Computed values

When WTiO₄ (No. 119) (ε_biax = -0.75% in the (001) plane) is calculated with r²SCAN, the mean atomic volume is 11 Å³/atom.
When Mn4Bi3As (P-6m2) is calculated with GGA-PBE, the mean atomic volume is 21 Å³/atom.
When HgPbTe₂ (No. 166) (at a pressure of 3 GPa) is calculated with vdW-DF-cx, the mean atomic volume is 29 Å³/atom.
In experiments on unstrained Sr2GaTaO6 (I4/m), the volume is 12.27 Å³/atom (298 K, diffraction). When cubic double perovskite strontium gallium tantalate (ε_biax = +1% in the (110) plane) is calculated with GGA-PBE, the mean atomic volume is 13 Å³/atom.